Computed values

compound & symmetry & system & functional & volume per atom [Å³/atom] & measured \\
\hline
AgCuIn4 & I422 & +1% uniaxial strain along [001] & r2SCAN & 21.0 & - \\
BiGePd$_6$ & No. 166 & - & r2SCAN & 16.2 & - \\
ilmenite-type MnNiO3 & R-3 & - & r²SCAN+rVV10 & 9.2 & - \\
C$_8$HfSi$_7$ & No. 156 & - & PET-MAD-S 1.6 (machine-learned potential) & 11.0 & - \\
Co$_2$NiRh & No. 156 & - & PBEsol & 11.4 & - \\
AgIn & No. 166 & - & PBEsol & 19.8 & - \\
ordered Cs$_{0.5}$Na$_{0.5}$SnCl$_3$ & No. 123 & - & PET-OMat-S (machine-learned potential) & 35.0 & - \\
Zr8Mo4CN3 & P-3m1 & at 16 GPa & r2SCAN & 14.8 & - \\
chalcopyrite-type LiN$_2$P & - & -1.5% (001) biaxial strain & PET-MAD-S 1.6 (machine-learned potential) & 9.1 & unstrained LiN2P (I-42d): volume = 9.31 Å³/atom (diffraction) \\
ordered Ga$_{0.5}$Al$_{0.5}$As & No. 156 & +1.2% (0001) biaxial strain & LAK & 24.2 & - \\
ordered Cd$_{0.2}$Hg$_{0.2}$Zn$_{0.6}$S & No. 160 & - & PBEsol & 21.5 & - \\
AlAs$_3$B$_2$ & No. 36 & at 16 gigapascals & PBE & 14.8 & - \\